First-principles data

Within rVV10, GaB3N2As2 (space group Pmm2, no. 25) (at 4 GPa) is found to have a cell volume per atom of 13.4 Å³/atom.

AlScO3 (space group R32, no. 155) was studied in GGA-PBE, where its cell volume per atom equals 10.3 Å³/atom. In experiments on AlScO3 (Pnma), the volume is 9.30 Å³/atom (283 K, diffraction).